Simulation summary

We ran DFT-PBEsol on Zn2SiO4-II (+3.6% uniaxial strain along [001], other dimensions held) and found that its electron effective mass is 0.32 m0.
We ran WC on trigonal ordered Ga0.5Al0.5P (space group P3m1) and found that its cell volume per atom is 20 Å3/atom.
We ran DFT-r2SCAN on monoclinic HfGeO4 (space group Pc) (remark: doubtful: it includes the strain energy of another functional's geometry) and found that its formation enthalpy is -2.9 eV/atom.
When tetragonal KBiRu2O6 (potassium bismuth ruthenium oxide) (space group P4/mmm) is calculated with DFT-r2SCAN, the lattice constant a is 4.004 Å, the c is 7.532 Å, the mass density is 7.511 g cm⁻³ and the mean nearest-neighbour (NN) spacing is 2.097 Å.
When orthorhombic NbWO4 (niobium tungsten oxide) (space group Cmmm) (+1.6% biaxial strain in the (001) plane) is calculated with AM05 (remark: doubtful: the average over energy may be far from the value at the Fermi level itself, and can even change the other way), the density of states N(E) averaged over approximately E_F ± 0.2 eV is 0.485 states/eV per atom.
When a two-dimensional (2D) nanosheet of BN (+2.4% uniaxial strain along a shortest lattice vector) is calculated with non-SCC DFTB+LJ (tight binding) (remark: without LO-TO splitting), the maximum zone-center phonon frequency (no LO-TO splitting) is 1381 1/cm.
When trigonal ordered In0.25Ga0.75S (space group P3m1) is calculated with SCAN, the calculated lowest direct band-gap energy E_dir is 1.697 eV.
We ran DFT-r2SCAN on L12 PtNi3 (space group Pm-3m) (on the lattice of PtCu3) (remark: doubtful) and found that its density of states N(E) averaged over approximately E_F ± 0.2 eV is 1.289 states/eV per atom and its average Fermi velocity is 2.617 10⁵ m/s.
When tetragonal La2ScAlO6 (lanthanum scandium aluminum oxide) (space group I4/m) is calculated with MACE-MPA-0 (machine-learned potential), the lowest zone-center optical phonon frequency (negative if imaginary) is -121.0 1/cm.
When tetragonal Li-Pd compound Li3Pd (space group I4/mmm) is calculated with PW91, the calculated E_gap is 0.0 eV.
When trigonal Al3NPAs (space group P3m1) (+1% biaxial strain in the (0001) plane) is calculated with DFT (LDA), the cell volume per atom is 17 Å3/atom.
When LaNiAs (space group P63/mmc) is calculated with DFT-PBE, the formation enthalpy is -1.1 eV/atom.
When rhombohedral Mn-Ni-Au-Bi compound Mn2NiAuBi2 (space group R3m) is calculated with PET-OMat-S (machine-learned potential) (remark: without LO-TO splitting), the maximum zone-center phonon frequency (no LO-TO splitting) is 188 1/cm.
We ran PET-MAD-S 1.6 (machine-learned potential) on tetragonal NaCuS (sodium copper sulfide) (space group P4/nmm) (remark: without LO-TO splitting) and found that its maximum zone-center phonon frequency (no LO-TO splitting) is 261 1/cm.
We ran DFT-PBEsol on tetragonal ordered CoGa0.5Al0.5 (space group P4/mmm) and found that its lattice constant a is 2.836 Å, its c is 5.643 Å, its mass density is 7.853 g cm⁻³, its mean nearest-neighbour (NN) spacing is 2.451 Å, its d_min(Ga–first shell) is 2.449 Å and its longest Ga bond length in the first coordination shell is 2.449 Å.
We ran DFT-PBEsol on orthorhombic LaLuAl2O6 (lanthanum lutetium aluminum oxide) (space group Imm2) (-1.5% biaxial strain in the (100) plane) (remark: doubtful) and found that its hole conductivity effective mass (directional harmonic mean) is 1.764 m0.
We ran HSE06+D3(BJ) on a sheet of BiTeCl (+1.6% uniaxial strain along a shortest lattice vector, other dimensions held) (remark: doubtful) and found that its ionization potential (IP) is 6.4 eV.
When NiAs-type MgTe (space group P63/mmc) is calculated with DFT-PBE, the relative energy vs. the wurtzite polymorph is 48.51 meV/atom.
When triclinic TaVO5 (tantalum vanadium oxide) (space group P1) (on the lattice of TaNbO5) is calculated with DFT-PBE, the mean nearest-neighbour (NN) spacing is 1.817 Å and the average of the 6 shortest interatomic distances from the V site is 2.007 Å.
We ran DFT-PBEsol on α-PbO2-type TiO2 (+1.2% biaxial strain in the (010) plane) and found that its strain energy is 3.125 meV/atom and its average in-plane stress (tensile positive) is 4.338 GPa.
We ran DFT-PBEsol on NaLi2F3 (space group Immm) (at 6 GPa) and found that its longest Na bond length in the first coordination shell is 2.173 Å and its volume change is -7.944 %.
We ran WC on orthorhombic HfNiSi2 (hafnium nickel silicide) (space group Pmn21) (+0.5% biaxial strain in the (001) plane) and found that its density of states N(E) averaged over approximately E_F ± 0.2 eV is 0.296 states/eV per atom, its strain energy is 0.700 meV/atom and its average in-plane stress (tensile positive) is 1.566 GPa.
When rhombohedral Zr3Si3N8 (space group R3) is calculated with HSE06@PBE, the calculated E_gap is 3.8 eV.
When trigonal Pd-Cu-Al compound PdCuAl2 (space group P-3m1) is calculated with AM05, the density of states N(E) averaged over approximately E_F ± 0.2 eV is 0.448 states/eV per atom and the average Fermi velocity is 8.215 10⁵ m/s.
When rhombohedral Bi (space group R-3m) is calculated with DFT-PBEsol (remark: doubtful), the density of states N(E) averaged over approximately E_F ± 0.2 eV is 0.066 states/eV per atom.
When trigonal In2Ga3AlP6 (indium gallium aluminum phosphide) (space group P3m1) is calculated with GFN1-xTB (tight binding) (remark: without LO-TO splitting), the maximum zone-center phonon frequency (no LO-TO splitting) is 389 1/cm.
We ran DFT-HSE06 on cubic GeMn2O4 (space group Fd-3m) (remark: not the ground state) and found that its largest on-site spin moment is 4.264 μB.
We ran DFT-PBE on AuCuV2Te4 (space group P-6m2) and found that its cell volume per atom is 28 Å3/atom.
When monoclinic ordered Ge0.8Si0.2 (space group C2/m) (-1.6% biaxial strain in the (100) plane) is calculated with DFT-PBE, the calculated lowest direct band-gap energy E_dir is 0.403 eV. When Ge0.8Si0.2 (hexagonal (lonsdaleite, 2H) random alloy, P63/mmc) is measured, the band gap is 0.57 eV (nanostructure, 4 K, photoluminescence).
We ran DFT-PBEsol on cubic WO3 (tungsten oxide) (space group Pm-3m) (-0.5% biaxial strain in the (001) plane) (remark: doubtful) and found that its lowest zone-center optical phonon frequency (negative if imaginary) is -313.2 1/cm.
When a sheet of Ga2SeS is calculated with HSE06@PBE, the calculated E_gap is 3.2 eV.
When rhombohedral ordered Ge0.4Si0.6 (space group R-3m) is calculated with DFT-HSE06, the calculated E_gap is 0.9 eV.